DFT results

Compound & Symmetry & System & experimental value & Functional & Volume [A^3/atom] \\
\hline
wurtzite gallium mononitride & No. 186 & - & volume = 11.52 Å³/atom (diffraction) & PET-OMAD-S (machine-learned potential) & 11.4 \\
BaN2 & I4/mmm & - & BaN2 (C2/c): volume = 18.39 Å³/atom (295 K, diffraction) & r2SCAN meta-GGA & 18.4 \\
ZrSi2-type hafnium disilicide & - & - & volume = 16.23 Å³/atom (diffraction) & r2SCAN+SOC & 16.2 \\
monoclinic As$_{4}$Ge$_{2}$K$_{3}$Rb & No. 8 & [100] axis strained uniaxially by -1% & - & DFT (PBEsol) & 30.8 \\
Ga2Al & P4/mmm & - & - & r2SCAN meta-GGA & 17.6 \\
trigonal HfSe$_{10}$Zr$_{4}$ & No. 164 & [11$\bar{2}$0] axis strained uniaxially by +3% & - & rVV10 & 26.4 \\
tetragonal Au$_{2}$InMg$_{3}$ & No. 123 & - & - & DFT (PBEsol) & 19.0 \\
monoclinic Ge$_{4}$SiSn$_{3}$ & No. 8 & - & - & r2SCAN meta-GGA & 27.0 \\
AlB2-type VB2 & P6/mmm & -1.5% uniaxial strain along [0001] & unstrained VB2 (P6/mmm): volume = 7.93 Å³/atom (295 K, diffraction) & DFT (PBEsol) & 7.6 \\
rhombohedral Al$_{2}$B$_{6}$Ga & No. 166 & - & - & DFT (PBEsol) & 8.8 \\
tetragonal Al$_{3}$V$_{2}$ & No. 83 & - & - & LAK & 14.5 \\
orthorhombic GaLaSnY & No. 38 & - & - & DFT (PBEsol) & 27.0 \\
tetragonal ScSnTe & No. 129 & at a pressure of 1 GPa & - & DFT (PBEsol) & 23.9 \\
tetragonal PdTa & No. 129 & [100] axis strained uniaxially by -0.8% & - & EAM (force field) & 17.1 \\
orthorhombic Al$_{3}$Cl$_{4}$O$_{4}$V & No. 42 & - & - & BEEF-vdW & 16.3 \\
tetragonal Pb$_{5}$S$_{2}$Se$_{3}$ & No. 139 & -1.5% equibiaxial strain in (001) & - & HSE06 hybrid DFT & 27.5 \\
tetragonal Cu$_{8}$NiPt & No. 83 & +0.8% equibiaxial strain in (001) & - & PET-MAD-S 1.6 (machine-learned potential) & 11.9 \\
rhombohedral AsCdLuS & No. 160 & - & - & HSE06 hybrid DFT & 29.0 \\
Nb3Au & Pm-3n & +1.5% biaxial strain in the (111) plane & unstrained Nb3Au (Pm-3n): volume = 17.66 Å³/atom (diffraction) & HSE06 hybrid DFT & 17.8 \\
hexagonal CuSe$_{7}$SnY$_{3}$ & No. 173 & - & - & PET-OMAD-S (machine-learned potential) & 23.2 \\
monoclinic Cl$_{4}$HgPbTl$_{2}$ & No. 12 & -3% equibiaxial strain in (100) & - & r2SCAN meta-GGA & 30.7 \\
tetragonal Ag$_{2}$AuZn & No. 119 & - & - & optB86b-vdW & 16.5 \\
CaPbScIn & F-43m & - & - & PET-OMAD-S (machine-learned potential) & 25.1 \\
monoclinic PbSSeSn & No. 12 & - & - & vdW-DF2 & 30.3 \\
CaMg2P2 & P-3m1 & -1.2% uniaxial strain along [0001] & - & PET-OMat-S (machine-learned potential) & 21.6 \\
orthorhombic Ag$_{2}$GeSe$_{2}$Te & No. 44 & - & - & HSE06 hybrid DFT & 27.9 \\
hexagonal ditungsten nitride & No. 194 & -0.8% equibiaxial strain in (0001) & - & HSE06 hybrid DFT & 11.8 \\
cubic Cu$_{2}$IrTi & No. 225 & - & - & DFT (PBEsol) & 13.0 \\
tetragonal Al$_{2}$GaZr & No. 139 & - & - & r2SCAN meta-GGA & 17.5 \\
trigonal C$_{5}$Nb$_{2}$Si$_{2}$Ti & No. 156 & - & - & r2SCAN meta-GGA & 12.4 \\
trigonal AgIn$_{2}$NiPd & No. 156 & at a pressure of 4 GPa & - & LAK & 18.9 \\
cubic Al$_{4}$CuRh$_{3}$ & No. 229 & - & - & PET-OMat-S (machine-learned potential) & 13.5 \\